Within PET-MAD-S 1.6 (machine-learned potential), SnSi3C2Ge2 [Cm] (remark: doubtful: it relaxed to a cell whose proportions differ from the given one's by over 8%) is found to have a G_VRH of 48.50 GPa and a Hill-averaged Young's modulus of 126.9 GPa.

Within DFT-PBEsol, CdHgO7V2 [C2, monoclinic] is found to have a mean atomic volume of 14.3 Å3/atom.

Within GFN1-xTB (tight binding), ordered W0.25Mo0.75S2 [Pmm2, orthorhombic] (-3% (010) biaxial strain) (remark: doubtful: it relaxed to a cell whose proportions differ from the given one's by over 8%) is found to have a mean atomic volume of 16.7 Å3/atom.

Within DFT-PBEsol, ordered Ga0.5Al0.5N [Pm, monoclinic] (+1.5% biaxial strain parallel to (100), zero out-of-plane strain) is found to have a mean nearest-neighbor separation of 2.067 Å, a shortest bond length from Ga to its first coordination sphere of 2.086 Å and a distance from Ga to its farthest first-shell neighbor of 2.132 Å.

Nb3ZrCN3 [Pm] (+1.2% biaxial strain in the (001) plane) was studied in DFT-PBE, where its average DOS within approximately ±0.2 eV of the Fermi level equals 0.404 states/eV per atom.

Co6ZrSiGe5 [P6mm] (+3% biaxial strain in the (0001) plane) was studied in DFT-PBE (remark: doubtful: the average over energy may be far from the value at the Fermi level itself, and can even change the other way), where its average DOS within approximately ±0.4 eV of the Fermi level equals 0.712 states/eV per atom.

As measured, Bi (R-3m) at ambient pressure has a volume of 35.07 Å³/atom (78 K, diffraction). Within SCAN, Bi [P4/nmm] (at 1 GPa) (remark: doubtful) is found to have a mean atomic volume of 33.4 Å3/atom.

MoO5Zr [Pm, monoclinic] (-1% (010) biaxial strain) was studied in CHGNet 0.3.0+D3(BJ) (machine-learned potential), where its mean atomic volume equals 13.6 Å3/atom.

Sn2FeNbO6 [P4/mmm] was studied in DFT-PBE, where its magnetization M equals 0.41 μB per atom.

Measurements on ZnGeAs2 (I-42d) find a volume of 22.40 Å³/atom (diffraction). Within PBE+D3(BJ), chalcopyrite zinc germanium diarsenide is found to have a mean atomic volume of 22.8 Å3/atom.

ordered BaZr0.5Ti0.5O3 [P4mm, tetragonal] (+1.5% (110) biaxial strain) was studied in DFT-PBE, where its out-of-plane strain ε_⊥ for the (110) orientation equals -0.923 %.

Ag2CdSe4Si [I-4, tetragonal] was studied in DFT-PBEsol, where its mean atomic volume equals 25.0 Å3/atom.

In the lab, CuBr (phase not stated) shows a band gap of 3.07 eV (low temperature, exciton energy plus binding energy, exciton spectroscopy). Within GW (G₀W₀@LDA), beta-copper monobromide is found to have a calculated band gap of 1.29 eV.

PbS2Zn [R-3m, rhombohedral] was studied in DFT-PBEsol, where its lattice constant a equals 3.823 Å, its cell length c equals 19.29 Å, its ρ_calc equals 6.869 g cm⁻³ and its mean nearest-neighbor separation equals 2.654 Å.

Within PBE+U, Ba2La2Mn4O11 [Cmmm, orthorhombic] is found to have a formation enthalpy of -2.81 eV/atom.

Within DFT-PBEsol, ordered In1.5Al0.5PBi [R3m, rhombohedral] (at the lattice parameters of In3AlP2Sb2) is found to have a calculated band gap of 0.00 eV.